| compound | symmetry | case | functional | remark | highest zone-center phonon [cm-1] | measured |
|---|---|---|---|---|---|---|
| hexagonal Ni3Au3Sn2 | #187 | - | MACE-MPA-0 (machine-learned potential) | without LO-TO splitting | 178 | - |
| monoclinic BiGa2AlP4 | #6 | - | PET-OMat-S (machine-learned potential) | without LO-TO splitting | 412 | - |
| tetragonal ordered Hf0.5Ti0.5O2 | #119 | - | MACE-MPA-0 (machine-learned potential) | without LO-TO splitting | 608 | - |
| cubic LiAuCuAl | #216 | - | PET-OMat-S (machine-learned potential) | without LO-TO splitting | 416 | - |
| HfZr | P-6m2 | -1.5% biaxial strain in the (0001) plane | PET-OMAD-S (machine-learned potential) | without LO-TO splitting | 138 | - |
| hexagonal KNbSe2 | #194 | -3% biaxial strain in (0001), no Poisson relaxation | PBE | without LO-TO splitting | 313 | - |
| hexagonal Ti (titanium) | #191 | at a pressure of 8 GPa | PBEsol | without LO-TO splitting | 238 | - |
| orthorhombic Co3Ag3In2Bi2 | #25 | - | PET-OMat-S (machine-learned potential) | without LO-TO splitting | 251 | - |
| trigonal Cs2AgGaCl6 | #164 | +2.4% [0001] uniaxial strain | PBE | without LO-TO splitting | 253 | - |
| Pb2SnTiO6 | Pmm2 | - | PBE | without LO-TO splitting | 772 | - |
| tetragonal Sr2H2ClBr | #99 | under +6.75% shear between [110] and [001] | SevenNet-l3i5 (machine-learned potential) | without LO-TO splitting | 1069 | - |
| monoclinic MgGe3O7 | #5 | - | MACE-MPA-0+D3(BJ) (machine-learned potential) | without LO-TO splitting | 857 | - |
| tetragonal TiNb3Ir8 | #115 | - | MACE-MPA-0 (machine-learned potential) | without LO-TO splitting | 267 | - |
| ringwoodite (magnesium orthosilicate) | - | under +5.4% shear between [001] and [110] | MACE-MPA-0 (machine-learned potential) | without LO-TO splitting | 783 | unstrained Mg2SiO4 (Fd-3m): highest zone-centre phonon 834 cm⁻¹ (Raman) |
| trigonal Al3As2Sb | #156 | at the lattice parameters of Ga3As2Sb | PBE | without LO-TO splitting | 356 | - |
| tetragonal ZnSnSb2 (zinc tin antimonide) | #122 | - | MACE-MPA-0 (machine-learned potential) | without LO-TO splitting | 186 | - |
| zinc-blende AlP | F-43m | +2.4% biaxial strain in the (110) plane | SevenNet-l3i5+D3(BJ) (machine-learned potential) | without LO-TO splitting | 395 | unstrained AlP (F-43m): zone-centre TO phonon 54.6 meV (300 K) |
| monoclinic Sc2Sb2SeTe5 | #6 | - | PET-MAD-S 1.6 (machine-learned potential) | without LO-TO splitting | 241 | - |
| trigonal Ga2AlPAs2 | #156 | +2.4% strain along the [0001] axis, no transverse cell relaxation | PBE | without LO-TO splitting | 392 | - |
| Pt3In3Sn2 | Pm | - | PET-OMat-S (machine-learned potential) | without LO-TO splitting | 168 | - |
| cubic SrHF (strontium hydride fluoride) | #216 | - | PBEsol | without LO-TO splitting | 830 | - |
| hexagonal AlB2 (aluminum diboride) | #191 | -4.5% isotropic strain within the (0001) plane | PBE | without LO-TO splitting | 1154 | unstrained AlB2 (hexagonal AlB2-type, P6/mmm): highest zone-centre phonon 980 cm⁻¹ (Raman scattering) |
| tetragonal NaLaGe2O6 | #121 | - | MACE-MPA-0 (machine-learned potential) | without LO-TO splitting | 724 | - |
| trigonal Al5InAs6 | #157 | - | r2SCAN | without LO-TO splitting | 362 | - |